Simulation summary

We ran r2SCAN, of the electrons alone, at long wavelengths on AlLi₂Cl₅ [P2₁, no. 4] and found that its optical anisotropy Δn is 0.017 and its optical index n is 1.596. We ran r²SCAN on α-Bi₂O₅Se and found that its mean atomic volume is 16 Å³ per atom. In the lab, it shows a volume of 15.91 Å³/atom (293 K, diffraction). When WOCl4 [I4] is calculated with r2SCAN+D4, the mean atomic volume is 24 Å³ per atom. Experimentally, it has a volume of 23.94 Å³/atom (diffraction). When CuMgLaSb₂ [P3m1, no. 156] is calculated with r²SCAN, the E_f is -0.8 eV per atom. We ran HSE06 on rock-salt SrS and found that its computed minimum vertical gap between the valence and conduction bands is 3.95 eV. As measured, SrS (Fm-3m) has a smallest direct gap of 4.83 eV (NaCl structure, 2 K, at X). We ran r2SCAN, of the electrons alone, at long wavelengths on TiZrO₄ [Cmm2, no. 35] and found that its optical index n is 2.302 and its optical anisotropy Δn is 0.079. Measurements on TiZrO4 (Pbcn) find a refractive index of 2.2 (film, at 500 nm). We ran r²SCAN on SnK₂O₃ [Cmc2₁, no. 36] and found that its net magnetic moment μ is 0.0 μB/atom. When Li₂As [Pnma, no. 62] is calculated with r²SCAN, the D_calc is 3.20 g/cm³, the energy relative to competing phases is 17 meV/atom, the crystal binding energy relative to isolated atoms is 2.73 eV per atom and the DOS(EF) is 0.19 per eV per atom. When VLi₂NaO₄ [I4̄2m, no. 121] is calculated with r2SCAN+rVV10, the E_f is -2.5 eV per atom. We ran r²SCAN on Os₂RuRe [Pmm2, no. 25] and found that its net magnetic moment μ is 0.0 μB/atom. When MoWO₆ [Pc, no. 7] is calculated with r2SCAN, of the electrons alone, at long wavelengths, the optical anisotropy Δn is 0.375 and the optical index n is 2.353. We ran r²SCAN on BaCO₃ [P6₃mc, no. 186] and found that its electronic part of the relative permittivity (εel) is 2.73, its frequency of the lowest-lying optic mode at the zone centre is 88 cm^-1, its maximum phonon frequency ω_max at Γ (with NAC) is 1542 cm^-1 and its average polar-mode frequency ⟨ω⟩ is 166 cm^-1. When ThTiO4 [I41/a] is calculated with r2SCAN+rVV10, the E_f is -3.8 eV per atom. When CdCaLi [Imm2, no. 44] is calculated with r2SCAN, for the best-conducting or the mean polarisation, the lowest plasmon energy (best-conducting or mean polarization) is 8.57 eV. We ran r2SCAN+rVV10 on PbB2O3F2 [P31m] and found that its D_calc is 6.40 g/cm³, its energy relative to competing phases is -22 meV/atom and its crystal binding energy relative to isolated atoms is 5.89 eV per atom. When Tb₃As₂S [Immm, no. 71] is calculated with anisotropic Eliashberg theory in r2SCAN, the anisotropic Migdal–Eliashberg critical temperature Tc calculated with r²SCAN is 0.0 K. We ran r²SCAN on RhLaGe [Pnma, no. 62] and found that its E_f is -1.0 eV per atom. When trigonal BaSi₂ [P3̄m1, no. 164] is calculated with PBEsol, the fully quasi-harmonic average linear thermal expansivity at room temperature using the PBEsol functional is 11.3 10⁻⁶/K and the fraction of the positive thermal expansion canceled by negative-Grüneisen modes at room temperature (PBEsol) is 1 %. Experiment gives BaSi2 (Pnma) a linear thermal expansion coefficient of 8.2 10⁻⁶/K (293 to 923 K). When Ca₄LiN₂F₃ [C2/m, no. 12] is calculated with r²SCAN, the E_f is -2.4 eV per atom. When BiClF₂ [P3̄m1, no. 164] is calculated with the Bethe-Salpeter equation (on r2SCAN's bands), the BSE-calculated electron–hole binding energy of the lowest-lying spin-singlet exciton is 0.701 eV, the first bright exciton energy above S1 is 0.000 meV, the total oscillator strength f_tot of the first bright exciton is 14.43 per nm³, the first bright exciton's oscillator strength in its most strongly absorbed polarisation is 43.3 per nm³ and the singlet–triplet energy gap ΔEST is 151.0 meV. We ran r2SCAN+rVV10 on Ta₂O₅ [Cmmm, no. 65] and found that its E_f is -3.1 eV per atom. Experimentally, Ta2O5 (phase not stated) has a formation enthalpy of -2090 kJ/mol (298 K). We ran r²SCAN on Hg₃Li [P6₃/mmc, no. 194] and found that its E_f is -0.2 eV per atom. Measurements on it find a formation enthalpy of -113 kJ/mol, or -0.2928 eV/atom. We ran anisotropic Eliashberg theory in PBEsol on Hf2SnN MAX phase [P63/mmc] and found that its anisotropic Eliashberg Tc is 0.6 K. When CsSbF₆ [R3̄, no. 148] is calculated with r²SCAN, the E_f is -2.8 eV per atom.